D023 InPd3 (uniaxial [001] strain of +1%) was studied in GGA-PBEsol, where its average DOS within approximately ±0.2 eV of the Fermi level equals 0.498 states/eV per atom, its ΔE vs. the undeformed cell equals 0.354 meV/atom and its uniaxial stress (tension positive) equals 0.722 GPa.
Within HSE06 hybrid DFT, O4PtZr (space group I4_1md) is found to have a mass density of 8.235 g/cm3, a mean nearest-neighbor separation of 2.000 Å, a unit-cell parameter a of 6.670 Å, a unit-cell parameter c of 6.351 Å and a mean Zr-site bond distance (CN = 6) of 2.076 Å.
MoPdTi2 (space group P4/mmm) was studied in PET-MAD-S 1.6 (machine-learned potential) (remark: without LO-TO splitting), where its highest optical phonon frequency at Γ equals 300 cm-1.
CN3Ta4 (space group P2/m) was studied in BEEF-vdW, where its heat of formation equals -0.9 eV atom⁻¹.
Ir2NiW (space group P4/mmm) was studied in GGA-PBEsol, where its average DOS within approximately ±0.2 eV of the Fermi level equals 0.998 states/eV per atom, its average electron speed at the Fermi level equals 2.892 10⁵ m/s, its Hill-averaged shear modulus GH equals 149.7 GPa, its Young's modulus (Voigt–Reuss–Hill average) equals 391.2 GPa, its C11 equals 483.6 GPa and its C12 equals 262.3 GPa.
Within PBE0, H4S3SeSr2 (space group Cm) (uniaxial [001] strain of -2%) is found to have a computed E_gap of 5.0 eV.
AgCs2I6La (space group P-3m1) was studied in r2SCAN meta-GGA, where its heat of formation equals -1.7 eV atom⁻¹.
Within GGA-PBEsol, Al5CoNi (space group Cm) is found to have a Debye temperature from elastic constants of 418.4 K.
Within r2SCAN meta-GGA, CaCd2GeSi (space group I4mm) (cell parameters taken from CaAg2GeSi) is found to have a mean nearest-neighbor separation of 2.603 Å and a mean Cd-site bond distance (CN = 4) of 2.636 Å.
CN (space group Pnnm) (+1% uniaxial deformation along [010], cell otherwise fixed) was studied in B3LYP (remark: without LO-TO splitting), where its highest optical phonon frequency at Γ equals 1354 cm-1. As measured, unstrained CN (Pbca) has a highest zone-centre phonon of 2340 cm⁻¹ (20 K, Raman spectroscopy).
Within GGA-PBEsol, Fe3Li2NaO6 (space group C2/m) is found to have a net magnetization of 0.6 Bohr magnetons per atom.
Within WC, CsHgNaS2 (space group I-4m2) is found to have an electron effective mass m* of 0.19 m_0.
Pd3Pt3Ag2 (space group C2/m) was studied in r2SCAN meta-GGA (remark: doubtful), where its energy relative to the composition-weighted average of Pd3Ag and Pt3Ag in their Cmmm forms equals -9.453 meV/atom.
CoO3Ta (space group R-3) (cell parameters taken from CoVO3) was studied in DFT-LDA, where its average DOS within approximately ±0.2 eV of the Fermi level equals 0.630 states/eV per atom, its spin polarization near the Fermi level equals -98.64 % and its maximum spin magnetic moment on a single atom equals 1.869 μ_B.
Within r2SCAN meta-GGA, Cl6Rb3Y (space group R-3) (remark: doubtful) is found to have a hole effective mass (harmonic mean over directions) of 4.907 m_0.
LaNi2ScSn2 (space group P-3m1) (+2.25% [11-20]/[0001] shear strain) was studied in WC, where its computed E_gap equals 0.0 eV.
Mo4Ta (space group I4/m) (biaxial ε∥ = +3.6%, (001) plane) was studied in HSE06 hybrid DFT, where its atomic volume equals 17 Å^3/atom.
BeMn3Te4 (space group P3m1) was studied in SevenNet-0 (machine-learned potential) (remark: not the ground state), where its Hill-averaged shear modulus GH equals 10.53 GPa, its Young's modulus (Voigt–Reuss–Hill average) equals 29.19 GPa, its C11 equals 56.96 GPa, its C12 equals 34.33 GPa, its C13 equals 33.46 GPa and its C33 equals 70.69 GPa.
Within GGA-PBEsol, CuFeGa2Ir2Ti2 (space group P-4m2) is found to have a bulk modulus K of 217 GPa.
Within r2SCAN meta-GGA, CuInOS (space group C2/m) is found to have a mean O NN distance of 1.839 Å and a mean S NN distance of 2.099 Å.
Within DFT-LDA, half-Heusler titanium cobalt antimonide (biaxial ε∥ = +1.6%, (001) plane) is found to have a ΔE vs. the undeformed cell of 7.533 meV/atom and a ⟨σ∥⟩ (tension positive) of 5.087 GPa.
Within PBEsol+D3(BJ), Mg4PbSe2Te3 (space group C2/m) (remark: doubtful: it includes the strain energy of another functional's geometry) is found to have a heat of formation of -0.9 eV atom⁻¹.
Within r2SCAN meta-GGA, cubic antiperovskite BrORb3 is found to have a mass density of 3.540 g/cm3, a mean nearest-neighbor separation of 2.971 Å, a unit-cell parameter a of 5.488 Å and a mean Rb-site bond distance (CN = 2) of 2.744 Å.
Within GGA-PBEsol, GeHfO3 (space group P2_1/m) is found to have a Debye temperature from elastic constants of 363.6 K.
Ga2NP (space group P4/mmm) was studied in r2SCAN meta-GGA, where its unit-cell parameter a equals 3.354 Å, its unit-cell parameter c equals 4.738 Å, its mass density equals 5.747 g/cm3, its mean nearest-neighbor separation equals 2.369 Å and its mean interatomic distance between gallium and its 6 nearest neighbouring atoms equals 2.371 Å.
Within HSE06+BSE, Cl4Cs2Mg (space group I4/mmm) (cell parameters taken from Cs2CdCl4) is found to have a ground-state direct-exciton binding energy of 0.993 eV, an optical gap (lowest bright exciton) of 5.059 eV and a n at 589 nm including e–h interaction of 1.762.
Within r2SCAN meta-GGA, AlGaSb2 (space group P3m1) (uniaxial [0001] strain of -1%) is found to have a computed minimum direct band gap of 0.459 eV.
Within r2SCAN meta-GGA, wurtzite boron nitride is found to have a wavenumber of the lowest-lying optical phonon at the Brillouin zone centre (negative if imaginary) of 487.3 cm-1.
Within PET-OMAD-S (machine-learned potential), SnSi5 (space group I-4m2) is found to have a bulk modulus K of 76 GPa.
Within SOGGA, AgF2Na (space group P2_1/m) is found to have an atomic volume of 13 Å^3/atom.
Within GGA-PBEsol, Ag5Sn (space group P-62m) (biaxial ε∥ = +2%, (0001) plane) is found to have an average DOS within approximately ±0.2 eV of the Fermi level of 0.322 states/eV per atom and a ⟨σ∥⟩ (tension positive) of 3.236 GPa.
Cs2O3Pb2 (space group R-3m) was studied in r2SCAN meta-GGA, where its hole effective mass (harmonic mean over directions) equals 0.345 m_0.